1. aluminum nitride AlN, -1.6% uniaxial deformation along [11-20]: MEAM (force field) atomic volume 10.4 A^3/atom; vs measured: unstrained AlN (P63mc): volume 10.43 Å³/atom (diffraction)
2. magnesium selenide MgSe [No. 186]: PBEsol+D3(BJ) atomic volume 25.9 A^3/atom
3. chromium osmium oxide CrOsO6 [No. 127], +0.5% biaxial strain parallel to (001): PET-OMat-S (machine-learned potential) atomic volume 13.0 A^3/atom
4. Pd-In compound PdIn [No. 187]: LAK atomic volume 19.7 A^3/atom
5. C1 Ga1 Ge1 Nb1 [No. 156]: PET-OMat-S (machine-learned potential) atomic volume 16.5 A^3/atom
6. chromium phosphide CrP [No. 194], initially wurtzite: PET-OMat-S (machine-learned potential) atomic volume 17.2 A^3/atom; vs measured: CrP (Pnma): volume 12.47 Å³/atom (diffraction)
7. ordered LiAgSnSb1.5As0.5 [No. 42]: PBE atomic volume 27.2 A^3/atom
8. ordered YSc0.5In0.5N2 [No. 160]: PET-OMat-S (machine-learned potential) atomic volume 13.5 A^3/atom
9. 1T-TaSe2 [No. 164], -1% biaxial strain parallel to (0001): LDA atomic volume 20.1 A^3/atom; vs measured: unstrained TaSe2 (P63/mmc): volume 21.67 Å³/atom (diffraction)
10. ordered InP0.5As0.5 [No. 115], +2% biaxial strain parallel to (110): PET-OMAD-S (machine-learned potential) atomic volume 27.2 A^3/atom
11. strontium iron hafnium oxide SrFe2HfO6 [No. 155]: PBEsol atomic volume 10.6 A^3/atom
12. Ba2ZrTiO6 [Fm-3m]: PBE atomic volume 14.2 A^3/atom